Computed values

## AlB2N2P (I-4m2), (100) surface, 7.4 Å film
DFT (LDA) results
remark: doubtful: the gap is so narrow that the bands may be crossed or inverted
calculated minimum vertical band gap: 0.879 eV

## LiO (C2/m), Na substituting for Li, 1 in 24
DFT-HSE06 results
calculated max. energy gap near EF: 5.044 eV
calculated ε(lowest unoccupied) − ε(highest occupied): 5.044 eV
observed: undoped LiO (P63/mmc): optical gap 3.0 eV (powder, 295 K, UV/Vis diffuse reflectance)

## InGa7P7As (Cm), neutral As interstitial, 32-atom cell, from the pure elements
BEEF-vdW results
remark: doubtful: it includes the strain energy of another functional's geometry
E_form: 4.33 eV

## Ga3AlAs4 (Pmm2), Si substituting for Ga (site 2 of 2), 1 in 12
DFT-r2SCAN results
length of lattice vector a: 4.012 Å
cell length b: 8.024 Å
unit-cell edge length c: 5.680 Å
avg. dopant–NN distance (4 neighbors): 2.402 Å
ΔV/V (per-atom volumes): 0.216 %

## CsAuTe2Se (C2/c), neutral Cs vacancy, 40-atom cell, from the pure elements
OFR2 results
remark: doubtful: it includes the strain energy of another functional's geometry
E_form: 3.20 eV

## EuAu2Ge2 (I4/mmm), (100) surface, 6.6 Å film
DFT-PBEsol results
calculated band gap: 0.00 eV

## InBSb2 (P3m1)
DFT-PBEsol results
softest optical mode frequency at q = 0 (negative if unstable): 24.86 cm^-1

## SrO2 (strontium peroxide) (Immm), (100) facet, 6.3-Å-thick slab
DFT-HSE06 results
calculated minimum vertical band gap: 3.067 eV

## rutile ruthenium dioxide, point defect Ge_Ru, substitution level 1/8
vdW-DF2 results
electronic density of states near the Fermi level (within about 0.4 eV): 0.658 states/eV per atom

## In3GaSe2S2 (Cm)
rev-vdW-DF2 results
hole effective mass (harmonic mean over directions): 0.355 m₀

## epsilon-indium monoselenide, point defect Sr_In (site 2 of 2), substitution level 1/16
vdW-DF2 results
ΔE_sub: -1.05 eV

## Cs2Ge3Te5 (C2/m), (010) facet, 8.7-Å-thick slab
DFT-r2SCAN results
surface energy per unit area: 0.20 J m⁻²

## Ti3Mo3Al2 (R32), (10-10) facet, 10.2-Å-thick slab
DFT-r2SCAN results
electronic density of states near the Fermi level (within about 0.2 eV): 0.962 states/eV per atom

## Sr6RhGa2 (P-62m), (10-10) surface, 22.9 Å film
DFT-HSE06 results
remark: doubtful: it includes the strain energy of another functional's geometry
surface energy per unit area: 0.50 J m⁻²

## ZnGa4Al5 (P-1), point defect Si_Ga (site 2 of 2), substitution level 1/20
DFT-PBEsol results
length of lattice vector a: 2.895 Å
cell length b: 2.878 Å
unit-cell edge length c: 19.63 Å
avg. dopant–NN distance (12 neighbors): 2.839 Å
ΔV/V (per-atom volumes): -0.373 %

## MgZn6Se5Te2 (R3m), point defect Fe_Zn (site 2 of 6), substitution level 1/18
DFT-r2SCAN results
length of lattice vector a: 4.116 Å
unit-cell edge length c: 71.23 Å
avg. dopant–NN distance (4 neighbors): 2.591 Å
ΔV/V (per-atom volumes): -0.023 %

## Zr2Ta2AlC3 (P3m1), Ge substituting for C (site 4 of 6), 1 in 24
r²SCAN+SOC results
electronic density of states near the Fermi level (within about 0.4 eV): 0.325 states/eV per atom

## ordered HgS0.6Se0.4 (C2), (100) facet, 4.7-Å-thick slab
DFT-PBEsol results
average nearest-neighbour interatomic distance: 2.382 Å
film thickness (nucleus to nucleus): 4.156 Å
minimum distance between any two atoms: 2.335 Å

## SrAg8Ga4 (P-1), point defect Li_Ag (10-fold site), substitution level 1/16
DFT-HSE06 results
ΔE_sub: -0.45 eV

## Zr2TiVS8 (P-3m1), point defect Se_S (site 1 of 4), substitution level 1/24
BEEF-vdW results
remark: doubtful: the cells may differ in a second way, such as a distortion that only some of them made, so their differences needn't come from the stated change
calculated ε(lowest unoccupied) − ε(highest occupied): 0.053 eV

## RhPd4Zn5 (P4/mmm)
DFT (LDA) results
electronic density of states near the Fermi level (within about 0.2 eV): 0.276 states/eV per atom

## PtCu2 (I4_1/amd), (101) facet, 10.9-Å-thick slab
MS-PBEl results
work function: 4.89 eV

## MgRhF6 (R-3), point defect Bi_Rh, substitution level 1/4
HSEsol results
calculated max. energy gap near EF: 1.829 eV
maximum site-projected spin moment: 0.779 Bohr magnetons

## Ga7P2As2Sb3 (Cm), point defect Ga_As⁰ (site 1 of 2), periodic cell with 42 atoms
r²SCAN+D4 results
calculated ε(lowest unoccupied) − ε(highest occupied): 0.000 eV

## Sc2MnS4 (I4_1/amd)
DFT-PBEsol results
remark: not the ground state
length of lattice vector a: 7.396 Å
unit-cell edge length c: 10.44 Å

## ErMn2Si2 (I4/mmm), (100) facet, 3.8-Å-thick slab
DFT-PBEsol results
remark: doubtful
electronic density of states near the Fermi level (within about 0.2 eV): 2.026 states/eV per atom

## SnSi3C (Imm2), (010) facet, 5.6-Å-thick slab
r²SCAN+SOC results
calculated band gap: 0.00 eV

## CaP4 (P2_1/c), (010) facet, 12.9-Å-thick slab
DFT-r2SCAN results
surface energy per unit area: 0.82 J m⁻²

## Cs2CeI6 (Fm-3m), (111) facet, 13.6-Å-thick slab
DFT-r2SCAN results
calculated minimum vertical band gap: 0.996 eV

## Ta2W2Ru (I4/mmm), neutral Ru-on-Ta antisite, 25-atom cell, from the pure elements
rMS-RPBEl results
remark: doubtful: it includes the strain energy of another functional's geometry
E_form: 1.22 eV

## RuCoCu2Al4 (P4mm), Zn substituting for Al (next to 6 Al, 4 Co and 4 Cu), 1 in 16
MACE-MPA-0 (machine-learned potential) results
ΔE_sub: 0.73 eV

## Ti2InN (P63/mmc), Ga substituting for In, 1 in 8
DFT-r2SCAN results
electronic density of states near the Fermi level (within about 0.4 eV): 0.494 states/eV per atom